Calculated properties

Crystal & Space group & System & Method & Remark & Result & observed \\
\hline
FeCr2O4 & Fd-3m & - & DFT-PBEsol & - & E_f -1.71 eV/atom & formation enthalpy = -1444.7 kJ/mol, or -2.139 eV/atom (chromite, 298 K) \\
LaSbS2Br2 & P21/c & on the r2SCAN+rVV10 structure & CAM-B3LYP & - & computed minimum vertical gap between the valence and conduction bands 5.78 eV & - \\
chalcopyrite ZnSnP2 & I-42d & - & revPBE+D3 & without LO-TO splitting & highest phonon wavenumber at q = 0 (without LO–TO splitting) 365 cm^-1 & - \\
tetragonal BaCuSF (barium copper sulfide fluoride) & P4/nmm & - & revPBE & - & V/N 20.0 A^3/atom & - \\
tetragonal NdB4 (neodymium tetraboride) & P4/mbm & - & DFT-PBEsol & - & cell parameter a 7.190 Å; c 4.086 Å & a = 7.219, c = 4.102 Å (tetragonal) \\
orthorhombic In2La2BaSe7 & Pbam & - & PBE0 & - & computed minimum vertical gap between the valence and conduction bands 2.25 eV & - \\
tetragonal YNi2B2C (yttrium nickel borocarbide) & I4/mmm & - & MS2 & - & vL 7.01 km s⁻¹; transverse sound velocity 3.69 km s⁻¹; ΘD 552 K & Debye temperature = 537 K (calorimetric, specific heat) \\
lorándite TlAsS2 & - & - & r²SCANh & - & computed minimum vertical gap between the valence and conduction bands 2.54 eV & band gap = 1.8 eV (lorandite) \\
ferroelectric lithium metaniobate & - & - & optB88-vdW & - & elastic stiffness constant C33 231 GPa; elastic stiffness constant C44 60.0 GPa; elastic stiffness constant C66 69.0 GPa & C33 = 243 GPa (single crystal, constant electric field), C44 = 59.5 GPa (single crystal), C66 = 72.1 GPa (on a single crystal) \\
hexagonal Al3Ni2Ce & P6/mmm & - & BEEF-vdW & - & V/N 16.5 A^3/atom & - \\
fcc calcium metal & - & - & optB86b-vdW & - & bulk modulus 17 GPa & bulk modulus = 17 GPa (fcc) \\
cubic NiYSb & F-43m & - & r²SCAN0 & - & computed minimum vertical gap between the valence and conduction bands 2.17 eV & - \\
sphalerite (zinc monosulfide) & - & - & OFR2 & - & bulk modulus 78 GPa & bulk modulus = 75.2 GPa (sphalerite) \\
Nb2CAs MAX phase & P63/mmc & - & revPBE & - & cell parameter a 3.347 Å; c 12.034 Å & a = 3.31, c = 11.9 Å (MAX phase) \\
hexagonal Re2C & P63/mmc & - & r²SCAN, Reuss's bound at 300 K & - & bulk modulus 412 GPa & bulk modulus = 375 GPa (single crystal, single-crystal XRD under compression) \\
SrCrO4 & P21/c & on the r2SCAN structure & r²SCANh & - & computed minimum vertical gap between the valence and conduction bands 3.99 eV & - \\